Simulation summary

At the r2SCAN+D3(BJ) level, TaCu3SeS2Te in Cm, No. 8 shows a mean electronic relative permittivity of 6.711 and a long-wavelength refractive index (mean over directions) of 2.591. Measurements on unstrained MgSe (zinc blende, F-43m) find a band gap of 4.05 eV (300 K). At the LDA level, zinc-blende MgSe in F-43m, No. 216 (+2.4% (111) biaxial strain) shows a computed band gap of 2.23 eV. As measured, NbGaO4 (C2) has a volume of 12.59 Å³/atom (diffraction). At the HSE06 level, NbGaO4 in F-43m, No. 216 shows a volume of 24.8 Å³ per atom. As measured, PtHfSi (Pnma) has a volume of 15.91 Å³/atom (diffraction). At the r²SCAN level, PtHfSi in P-62m, No. 189 shows a volume of 16.1 Å³ per atom. According to LDA, Al4P3As in I-42m (-1.2% uniaxial strain along [001]) has an energy relative to the unstrained cell of 0.773 meV/atom and a uniaxial stress, positive in tension of -0.958 GPa. At the r2SCAN+rVV10 level, MgLaNi2As2 in P-3m1 shows a computed band gap of 0.00 eV. According to r²SCAN, Al3Ru4W in I4/mmm, No. 139 (uniaxial strain ∥ [100]: -0.75%) has a lowest optical phonon at the zone centre (negative if imaginary) of 140.8 cm⁻¹. Experiment gives Hg3Te2Cl2 (I213) a smallest direct gap of 2.82 eV (295 K, absorption edge). At the HSE06 level, Hg3Te2Cl2 in I213, No. 199 shows a computed smallest direct gap of 3.010 eV. When unstrained ZnS (sphalerite, F-43m) is measured, the density is 4.1 g/cm³. At the r²SCAN level, sphalerite (ZnS) (uniaxial strain ∥ [001]: -1%) shows a density of 4.151 g/cm³, a mean distance to the nearest neighbour of 2.331 Å, a shortest distance from Zn to its first shell of neighbours of 2.331 Å, a longest distance from Zn to its first shell of neighbours of 2.331 Å and a mean transverse strain of 0.376 %. At the WC level, TiN (+1.2% (111) biaxial strain) shows a density of states within about 0.2 eV of the Fermi level of 0.427 states/eV per atom and a mean Fermi velocity of 6.930 10⁵ m/s. According to r2SCAN+D3(BJ), HgSe in Pnma (-2.25% biaxial strain in the (100) plane, other dimensions held) has a mean in-plane stress, positive in tension of -1.913 GPa. At the HSE06 level, ordered Mg0.4Cd0.6S in R-3m, No. 166 shows a computed smallest direct gap of 2.417 eV. At the PBEsol level, TlLi2Cl3 in Immm, No. 71 shows a transverse speed of sound in a polycrystal of 1.792 km/s and an elastic Debye temperature of 213.5 K. According to r²SCAN, R-Nb2O5 in C2/m, No. 12 (under +3.6% shear between [010] and [001]) (remark: doubtful: two programs disagree under PBEsol) has a mean distance to the nearest neighbour of 1.853 Å and a shortest distance from O to its first shell of neighbours of 1.774 Å. According to PBEsol+D3(BJ), LiNaTeO4 in I-4, No. 82 (uniaxial strain ∥ [110]: +1.6%) has a volume of 15.4 Å³ per atom. According to PBEsol, BaMg2O3 in Immm (+1.6% biaxial strain in the (100) plane) (remark: without LO-TO splitting) has a highest zone-center phonon of 490 cm⁻¹.